monoclinic RbTaSCl4 (space group C2) (ε_biax = -2% in the (010) plane) was studied in PET-OMAD-S (machine-learned potential), where its atomic volume equals 26 Å³ per atom.
Within LAK, L12 Pt3Ga (space group Pm-3m) is found to have a formation energy per atom of -0.4 eV/atom. Experimentally, it has a formation enthalpy of -165 kJ/mol (powder, direct synthesis calorimetry at 1373 K).
monoclinic Ta3W (space group P2/m) was studied in r2SCAN, where its a-axis lattice constant equals 2.842 Å, its unit-cell parameter b equals 4.604 Å, its c equals 5.406 Å, its density equals 17.34 g/cm3, its average nearest-neighbor distance ⟨dNN⟩ equals 2.805 Å and its conventional unit cell angle β equals 100.3 °.
Within MN15-L, orthorhombic Hf3VSi4 (space group Pmmm) (keeping the Ti3VSi4 lattice) is found to have a calculated bandgap of 0.0 eV.
Within PBEsol, orthorhombic ordered Mg0.5Cd0.5Se0.75S0.25 (space group Pmm2) is found to have a calculated bandgap of 0.4 eV.
trigonal Zr4Si2CN (space group P-3m1) (ε_biax = -2.25% in the (0001) plane) was studied in HSE06, where its DOS within ~0.2 eV of EF equals 0.268 states/eV per atom, its strain energy equals 13.97 meV atom⁻¹ and its mean biaxial stress (tension positive) equals -6.675 GPa.
tetragonal Ti2VPd (space group P42/mmc) was studied in PBEsol, where its incompressibility equals 170 GPa.
ZrTi2GeO8 (space group Pmmm) was studied in SevenNet-0 (machine-learned potential) (remark: doubtful: the cell and its end members may not have kept one structure), where its mixing enthalpy with respect to Pmmm Zr3GeO8 and Pmmm Ti3GeO8 equals 34.63 meV atom⁻¹.
Cu4Cd2SiGeS8 (space group Pm) was studied in HSE06, where its calculated bandgap equals 2.0 eV.
Within PBEsol, BaSr2ZrAl2O9 (space group P-3m1) (+1% biaxial strain in the (0001) plane) is found to have an atomic volume of 12 Å³ per atom.
hexagonal CaZnPb (space group P63mc) (at p = 0.5 GPa) was studied in SG4, where its calculated bandgap equals 0.0 eV.
Within SevenNet-0 (machine-learned potential), hexagonal ZrPtIn (space group P-62m) is found to have a stiffness matrix element C11 of 144.9 GPa, a stiffness matrix element C12 of 167.1 GPa, a stiffness matrix element C13 of 121.0 GPa, a stiffness matrix element C33 of 132.8 GPa and a stiffness matrix element C44 of 19.03 GPa.